DFT results

YSc3Pd4 in P4/mmm by SevenNet-0 (machine-learned potential) → shear modulus (VRH average) 13.42 GPa, modulus of elasticity (Hill average) 38.58 GPa, c11 124.4 GPa, c12 83.14 GPa, c13 98.89 GPa, c33 120.7 GPa
Pt2Si in P4/nmm by DFT-HSE06 → calculated Eg 0.0 eV
Ti3Ag in Pm-3n, under biaxial strain of -3% in the (001) plane by DFT-r2SCAN → cell volume per atom 16 A^3/atom [experiment: unstrained Ti3Ag (P4/mmm): volume = 17.31 Å³/atom (diffraction)]
NaLa2TaO6 in P21/c, under uniaxial strain of +2% in the [100] direction by DFT-PBEsol → softest optical mode frequency at q = 0 (negative if unstable) 55.10 cm-1, mean electronic dielectric constant ε∞ 4.565, polarization-averaged long-wavelength refractive index 2.137
Y2NBi in P4/nmm by DFT-PBEsol → enthalpy of formation -1.4 eV/atom
Ru7Rh in Fm-3m by WC → density of states within about 0.2 eV of the Fermi energy 1.016 states/eV per atom
HfTiZr2S2Se6 in P1 by rVV10 (remark: doubtful: the gap is so narrow that the bands may be inverted) → me* 0.61 m_0
A15 Nb3Si in Pm-3n by DFT-r2SCAN → cell volume per atom 17 A^3/atom [experiment: Nb3Si (Pm-3m): volume = 18.79 Å³/atom (diffraction)]
Ga2SiS in I-42d by DFT-r2SCAN → lattice parameter a 5.536 Å, lattice constant c 11.24 Å, mass per unit volume 3.850 g cm⁻³, mean nearest-neighbour distance 2.392 Å, min. S–1NN distance 2.444 Å, distance from S to its farthest first-shell neighbor 2.444 Å
KLiMg2Bi2 in P4mm by DFT-HSE06 → calculated Eg 0.9 eV
TaPt5 in C2/m, under biaxial strain of +3% in the (001) plane by DFT-r2SCAN → softest optical mode frequency at q = 0 (negative if unstable) 82.80 cm-1
CsRb2As in Fm-3m by DFT-PBEsol → c44 10.99 GPa, VRH Poisson's ratio 0.282, polycrystalline longitudinal sound velocity 2.380 km/s, transverse wave speed cT in a polycrystalline solid 1.312 km/s, Debye temperature derived from elastic moduli 129.9 K